Task: estimate the HSE06 result for monoclinic SbO(AsO4) [C2/c, monoclinic].
Answer: calculated direct gap Eg^dir 4.09 eV

Q: What does PBE give for Rh6PbSi4 [P-6m2]?
A: The crystal density is 9.53 g/cm³, the decomposition energy ΔEd (compound minus competing phases) is 66 meV/atom, the cohesive energy is 5.72 eV per atom and the total DOS at the Fermi energy is 0.48 per eV per atom.

Task: estimate the PBEsol interface lineup with HSE06 oxide band edges result for the 1.8 nm HfO2 film on 0.5 nm SiO2 with a top electrode of TiN, 3 N in the oxygen atomic layer and 4 W in the contact layer.
Answer: effective WF 4.41 eV

Task: estimate the r²SCAN result for triclinic AlMoReO8 [P-1, triclinic].
Answer: crystal density 4.61 g/cm³, decomposition energy ΔEd (compound minus competing phases) 7 meV/atom and cohesive energy 5.80 eV per atom

Q: What does r²SCAN give for rutile manganese dioxide?
A: The mean atomic volume is 9.2 Å^3/atom.
When it is measured, the volume is 9.21 Å³/atom (diffraction).

Q: What does VASP (PBEsol) give for WS2:Nb (N_Nb = 10^20 cm⁻³, T_growth = 1100 °C, anion share = 0.9)?
A: The log₁₀ of the valence-band hole concentration in cm⁻³ is 20.00 and the supersaturation Δμ is -0.682 eV.

Q: What does r²SCAN give for a (110) slab of cubic lanthanum monosulfide [Pm-3m, cubic]?
A: The work function is 1.75 eV.
As measured, LaS (phase not stated) has a work function of 4.15 eV (1700 K, thermionic emission).

Task: estimate the r²SCAN result for tetragonal dimolybdenum nitride.
Answer: crystal density 9.54 g/cm³, decomposition energy ΔEd (compound minus competing phases) 44 meV/atom, cohesive energy 5.67 eV per atom and total DOS at the Fermi energy 0.67 per eV per atom
In the lab, it shows a density of 9.3 g/cm³ (β, tetragonal).

Task: estimate the PBE result for a (111) slab of orthorhombic AcPt [Cmcm, orthorhombic].
Answer: work function 2.89 eV

Q: What does r²SCAN give for orthorhombic LaNi2In [Pmma, orthorhombic]?
A: The E_f is -0.42 eV per atom.

Task: estimate the GW (G0W0@r²SCAN) result for trigonal SrMg2N2 [P-3m1, trigonal] (start: r²SCAN).
Answer: calculated VBM–CBM gap 3.35 eV

Q: What does r²SCAN give for trigonal cesium hexafluoroaurate [P3m1, trigonal]?
A: The high-frequency dielectric constant ε∞ (r2SCAN) is 2.12.

Task: estimate the r²SCAN result for a (001) slab of tetragonal ZrGaSb [P4/nmm, tetragonal].
Answer: work function 4.30 eV

Task: estimate the LDA result for monoclinic ordered RbBa0.5Ca0.5F3 [P21, monoclinic].
Answer: E_f -3.60 eV per atom

Task: estimate the r²SCAN result for cubic NiPtAl2 [Fm-3m, cubic].
Answer: net spin moment 0.00 μ_B/atom

Q: What does r²SCAN+rVV10 give for chalcopyrite-type zinc tin antimonide?
A: The crystal density is 5.72 g/cm³, the decomposition energy ΔEd (compound minus competing phases) is -41 meV/atom and the cohesive energy is 2.77 eV per atom.
In the lab, it shows a density of 5.752 g/cm³ (chalcopyrite, X-ray).